Simulation summary

Within MACE-MPA-0 (machine-learned potential), CdPbTe2 (space group P3m1) is found to have a V/N of 42.5 Å^3/atom. ThCr2Si2-type YIr2Si2 (P = 3 GPa) was studied in SevenNet-0 (machine-learned potential) (remark: without LO-TO splitting), where its top zone-centre optical mode equals 432 cm-1. Within MS2, a sheet of MoReS4 (+1% uniaxial strain in its plane, at right angles to a shortest lattice vector, other dimensions held) is found to have a workfunction of 4.64 eV. Within DFT-PBE, M-type lutetium tantalate (space group C2/c) (-0.5% equibiaxial strain in (010)) is found to have a computed smallest valence-to-conduction band gap at the same k-point of 4.184 eV. Within GW (G0W0 from PBE), h-boron nitride is found to have a computed energy gap of 4.87 eV. As measured, it has a band gap of 6.4 eV (hexagonal, approximate). LuEu4Mo2B7 (space group Cmmm) was studied in PBE+U, where its unit-cell parameter a equals 8.321 Å, its cell parameter along the b axis equals 15.56 Å and its cell length c equals 3.888 Å. Within DFT-PBEsol, chalcopyrite magnesium silicon nitride (space group I-42d) (-3.6% equibiaxial strain in (001)) is found to have a minimum optical phonon frequency ω_min at the Γ point (imaginary modes negative) of 301.3 cm-1. Within DFT-PBEsol, CaCd2P2 (space group P-3m1) (at 6 GPa) is found to have a V/N of 20.1 Å^3/atom. In the lab, CaCd2P2 (P-3m1) at ambient pressure shows a volume of 22.28 Å³/atom (diffraction). Within DFT-PBE, Ho3Cr3GeSi5 (space group Imm2) is found to have a V/N of 16.8 Å^3/atom. Within DFT-PBEsol, SnGe4SeTe4 (space group R3m) (+0.75% uniaxial strain along [0001]) is found to have a computed smallest valence-to-conduction band gap at the same k-point of 0.460 eV. Within DFT (LDA), ZnIn2GeO6 (space group P-6m2) is found to have a computed energy gap of 0.00 eV. Within PET-MAD-S 1.6 (machine-learned potential), LiYAgP2 (space group Pmmm) (+1% uniaxial strain parallel to [010]) is found to have a strain energy E_s of 0.282 meV/atom and a tension-positive uniaxial stress of 0.578 GPa. molybdenum was studied in DFT-PBE, where its incompressibility equals 263 GPa. Measurements on it find a bulk modulus of 261.2 GPa (bcc, polycrystal, 298 K). Mg3ZnO4 (space group Cmmm) (+0.5% uniaxial strain along [100]) was studied in rigid-ion Morse (force field), where its V/N equals 9.4 Å^3/atom. sodium peroxide (space group Immm) was studied in SevenNet-l3i5 (machine-learned potential) (remark: without LO-TO splitting), where its top zone-centre optical mode equals 780 cm-1. In the lab, NaO (P-62m) shows a highest zone-centre phonon of 794 cm⁻¹ (powder, Raman). Within vdW-DF-C09, aluminum nitride (space group F-43m) (-2% equibiaxial strain in (111)) is found to have a V/N of 10.3 Å^3/atom. In the lab, unstrained AlN (P63mc) shows a volume of 10.43 Å³/atom (diffraction).